CN2OSe2 (P212121) was studied in N12-SX, where its theoretical E_gap equals 1.83 eV.
LaY5Sb6 (C2/m) was studied in hybrid DFT (HSE06), where its theoretical E_gap equals 0.00 eV.
Within r2SCAN+rVV10, Ir3Si2 (P-3m1) is found to have an electronic DOS in a window of about ±0.2 eV centered on the Fermi energy of 0.194 states/eV per atom.
Within hybrid DFT (HSE06), CrV2CN2 (Fmmm) (+1% biaxial strain in the (001) plane) is found to have a net magnetic moment μ of 0.16 μB per atom.
Li2RbAgTe2 (P4mm) was studied in vdW-DF, where its lowest ω_opt(Γ) (< 0 if imaginary) equals 46.60 cm^-1.
Within DFT-PBEsol, chalcopyrite InAgSe2 (I-42d) is found to have an optical reflectance for 589 nm light of 32.31 %, a real refractive index (589 nm) of 3.022, an extinction coefficient at 589 nm of 1.297, a real refractive index (193 nm) of 1.674 and an extinction coefficient at 193 nm of 1.952. As measured, it has a refractive index of 2.62 (chalcopyrite, at 10600 nm).
Within DFT-PBEsol, Sr2FeMoO6 (I4/mmm) is found to have a theoretical E_gap of 0.00 eV. Experimentally, it has a band gap of 0 eV (a metal, no gap).
Hg2Zn2Se3Te (C2) was studied in DFT-PBEsol, where its enthalpy of formation equals -0.38 eV/atom.
Within hybrid DFT (HSE06), AgScSe2 (P-3m1) (biaxial ε_∥ = +2.25%, (10-10) plane) is found to have a c-axis lattice parameter of 6.827 angstrom, a calculated density of 5.734 g/cm3, a mean NN distance of 2.734 angstrom, a shortest Ag–neighbor distance in the first coordination shell of 2.783 angstrom, a maximum first-shell bond length around silver of 3.006 angstrom and a strain component in the direction normal to (10-10) of -1.787 %. In the lab, unstrained AgScSe2 (orthorhombic, AgErSe2 type, P212121) shows a density of 5.33 g/cm³ (X-ray density).
Ga4Y3GdO12 (Pm) was studied in hybrid DFT (HSE06), where its theoretical E_gap equals 5.77 eV.
Within DFT-PBEsol, ZrCaSeO6 (P312) (biaxial ε_∥ = +0.8%, (11-20) plane) is found to have an E_strained − E_unstrained of 0.590 meV per atom and an average in-plane normal stress (+ tensile, − compressive) of 1.214 GPa.
LuPd5Ge2 (Immm) was studied in DFT-PBEsol, where its theoretical E_gap equals 0.00 eV.
β-KrF2 (external pressure of 2 GPa) was studied in r2SCAN+D3(BJ) (remark: doubtful), where its electron band mass equals 0.97 m0.
Within DFT (LDA), C4H4GaI3N2 (P-1) (biaxial ε_∥ = -0.8%, (001) plane) (remark: doubtful) is found to have an electron band mass of 5.61 m0.
Pt3S3Se2Te (P3m1) was studied in DFT (LDA), where its electronic DOS in a window of about ±0.2 eV centered on the Fermi energy equals 0.591 states/eV per atom.
Within DFT-PBEsol, La2Cu2Se5 (P42/m) is found to have a lowest ω_opt(Γ) (< 0 if imaginary) of 43.75 cm^-1.